Computed values

Calculations on Ta5W4Ru (P4/mmm) with PET-OMat-S (machine-learned potential) yield a volume of 17 Å³ per atom. With MACE-MPA-0 (machine-learned potential), we obtain for Ca5Ir3S12 (P-62m) (uniaxially strained by -0.8% along [1-100]) a volume of 21 Å³ per atom. Calculations on C2ZnN2Se2 (P2_1/c) with rVV10 yield a volume of 19 Å³ per atom. Calculations on ZnGeSe3 (R-3) with DFT (PBEsol) (remark: doubtful: it relaxed to a cell whose proportions differ from the given one's by over 8%) yield a volume of 22 Å³ per atom. Experiment gives unstrained C14H4S12 (P-1) a volume of 15.67 Å³/atom (292 K, diffraction). With rVV10, we obtain for C14H4S12 (P-1) (uniaxially strained by +3% along [010]) a volume of 15 Å³ per atom. With MACE-MPA-0 (machine-learned potential), we obtain for Cs2TaOI5 (I4mm) a volume of 49 Å³ per atom. With DFT (PBEsol), we obtain for NaFeF6 (R-3) a volume of 12 Å³ per atom. In experiments on unstrained TiAu (Pm-3m), the volume is 17.23 Å³/atom (diffraction). Calculations on B11 TiAu (P4/nmm) (uniaxially strained by -0.8% along [001]) with SCAN yield a volume of 16 Å³ per atom. Experiment gives Ti5Te4 (I4/m) at ambient pressure a volume of 21.65 Å³/atom (diffraction). With DFT (r2SCAN), we obtain for Ti5Te4 (I4/m) (at 1 GPa) a volume of 21 Å³ per atom. Calculations on MoZn (I4/mmm) ((100) in-plane biaxial strain of +2%) with DFT (r2SCAN) yield a volume of 15 Å³ per atom. In experiments on ZrS (P4/nmm), the volume is 19.88 Å³/atom (diffraction). With MACE-MPA-0 (machine-learned potential), we obtain for ZrS (P4/nmm) a volume of 18 Å³ per atom. With DFT (r2SCAN), we obtain for Mn2Mo (C2/m) (remark: doubtful) a volume of 14 Å³ per atom.